How well do first-principles methods describe C11H8O4 (P-1)?

Volume. Calculations give 9.44 Å³/atom with r2SCAN+rVV10. In the lab it is 10.00 Å³/atom (173 K, diffraction).